Computed values

hexagonal La2O3 [P-3m1]
functional: PET-OMat-S (machine-learned potential)
volume per atom: 16.6 Å^3/atom
experiment: La2O3 (Ia-3): volume 18.62 Å³/atom (diffraction)

rocksalt NaF, -1% uniaxial strain along [110]
functional: PBEsol
hole conductivity effective mass (directional harmonic mean): 2.333 mₑ
strain energy per atom: 0.158 meV/atom
σ (uniaxial, tension positive): -0.772 GPa

ZnS [F-43m], on the lattice of ZnSe
functional: HSE06
theoretical direct band gap: 2.773 eV
experiment: unstrained ZnS (β, F-43m): band gap 3.6 eV (0 K)

PbSb2O6 [P-31m], at 6 GPa
functional: PBEsol
frequency of the lowest Γ-point optical mode (negative values denote imaginary frequencies): 91.62 cm^-1
orientation-averaged phonon thermal conductivity at 300 K: 7.788 W/mK
lattice thermal conductivity perpendicular to the c axis at 300 K: 8.926 W/mK
κ_ph ∥ c at 300 K: 5.513 W/mK
orientation-averaged phonon thermal conductivity at 300 K for isotopically pure material: 7.817 W/mK